{"compound": "Au3As", "space_group": "Pm-3m, No. 221", "method": "PET-MAD-S 1.6 (machine-learned potential)", "V/N [A^3/atom]": 29.1}
{"compound": "TlSe-type In0.5Ga0.5Se", "method": "PBEsol", "V/N [A^3/atom]": 24.5}
{"compound": "IrAuS2", "space_group": "R-3m, No. 166", "system": "-2% strain applied along the [0001] axis", "method": "HSE06", "V/N [A^3/atom]": 19.1}
{"compound": "scheelite-type MoCaO4", "system": "under biaxial strain of +2% in the (001) plane", "method": "PBEsol", "V/N [A^3/atom]": 13.1, "measured": "unstrained MoCaO4 (I41/a): volume 12.98 Å³/atom (diffraction)"}
{"compound": "Ir6Zn3AlGa2", "space_group": "Immm", "method": "HSE06", "V/N [A^3/atom]": 13.5}
{"compound": "ilmenite-type MnNiO3", "space_group": "R-3", "method": "PET-OMat-S (machine-learned potential)", "V/N [A^3/atom]": 9.9}
{"compound": "Ga3AlAs2Sb2", "space_group": "R3m", "method": "MACE-MPA-0 (machine-learned potential)", "V/N [A^3/atom]": 26.8}
{"compound": "LuCuOS", "space_group": "P4/nmm", "system": "at 5 GPa", "method": "PBEsol", "V/N [A^3/atom]": 13.5}
{"compound": "Al3RuWTi", "space_group": "Amm2, No. 38", "method": "GAM", "V/N [A^3/atom]": 14.7}
{"compound": "Ta2SrO6", "space_group": "P-31m, No. 162", "method": "PBEsol", "V/N [A^3/atom]": 14.3, "measured": "Ta2SrO6 (Pnma): volume 13.12 Å³/atom (diffraction)"}
{"compound": "B1 AlN", "system": "under biaxial strain of -1.5% in the (111) plane", "method": "vdW-DF-C09", "V/N [A^3/atom]": 8.2, "measured": "unstrained AlN (P63mc): volume 10.43 Å³/atom (diffraction)"}
{"compound": "orthorhombic perovskite InYO3", "system": "under biaxial strain of +1.5% in the (001) plane", "method": "HSE06", "V/N [A^3/atom]": 13.1, "measured": "unstrained InYO3 (P63cm): volume 13.86 Å³/atom (diffraction)"}
{"compound": "InScSe3", "space_group": "P21/m, No. 11", "method": "r2SCAN+D3(BJ)+SOC", "V/N [A^3/atom]": 27.1}
{"compound": "Zn3CdSe3Te", "space_group": "P3m1, No. 156", "method": "r2SCAN", "V/N [A^3/atom]": 25.7}
{"compound": "AuBe", "space_group": "P213", "method": "PBEsol", "V/N [A^3/atom]": 12.6, "measured": "volume 12.71 Å³/atom (diffraction)"}
{"compound": "InGa3Te3S", "space_group": "P3m1", "system": "at 0.5 GPa", "method": "rVV10", "V/N [A^3/atom]": 30.1}
{"compound": "Sn2Sb2Te5", "space_group": "P-3m1, No. 164", "method": "LDA", "V/N [A^3/atom]": 30.8}
{"compound": "Ti2Hf2SSe7", "space_group": "P3m1, No. 156", "system": "under biaxial strain of -1% in the (0001) plane", "method": "vdW-DF2", "V/N [A^3/atom]": 25.7}
{"compound": "BaO2", "space_group": "Fm-3m, No. 225", "method": "optPBE-vdW", "V/N [A^3/atom]": 20.2, "measured": "BaO2 (I4/mmm): volume 16.52 Å³/atom (diffraction)"}
{"compound": "ordered AlAs0.5Sb0.5", "space_group": "P3m1, No. 156", "system": "under biaxial strain of -1% in the (0001) plane", "method": "r2SCAN", "V/N [A^3/atom]": 25.7}
{"compound": "ordered GaP0.25As0.75", "space_group": "P-43m, No. 215", "method": "PET-MAD-S 1.6 (machine-learned potential)", "V/N [A^3/atom]": 22.2}
{"compound": "Pd5PtGeSi2", "space_group": "Amm2, No. 38", "method": "HSE06", "V/N [A^3/atom]": 14.5}
{"compound": "SnGe5", "space_group": "Imm2", "system": "+1.5% biaxial strain in the (010) plane", "method": "r2SCAN", "V/N [A^3/atom]": 25.3}
{"compound": "MgCaSe2", "space_group": "R3m, No. 160", "method": "LDA", "V/N [A^3/atom]": 22.1}
{"compound": "YClBr2", "space_group": "C2/m", "method": "rVV10", "V/N [A^3/atom]": 33.3}
{"compound": "CsCl-type LaIn", "space_group": "Pm-3m", "method": "PBEsol", "V/N [A^3/atom]": 29.5}
{"compound": "ordered Ga0.4Al0.6N", "space_group": "R3m, No. 160", "system": "under biaxial strain of -1.2% in the (0001) plane", "method": "PET-OMAD-S (machine-learned potential)", "V/N [A^3/atom]": 10.6}
{"compound": "CdCu2GeS2Se2", "space_group": "Fmm2, No. 42", "system": "under biaxial strain of -3.6% in the (001) plane", "method": "HSE06", "V/N [A^3/atom]": 21.1}
{"compound": "MoWSnS6", "space_group": "Cm, No. 8", "method": "MACE-MPA-0+D3(BJ) (machine-learned potential)", "V/N [A^3/atom]": 19.5}
{"compound": "K4SiCN4", "space_group": "C2/m", "method": "PBEsol", "V/N [A^3/atom]": 19.6}
{"compound": "ZrNb", "space_group": "Fd-3m", "method": "BEEF-vdW", "V/N [A^3/atom]": 20.3}
{"compound": "CuIn2AsSe2", "space_group": "I-4m2", "method": "PET-OMAD-S (machine-learned potential)", "V/N [A^3/atom]": 25.4}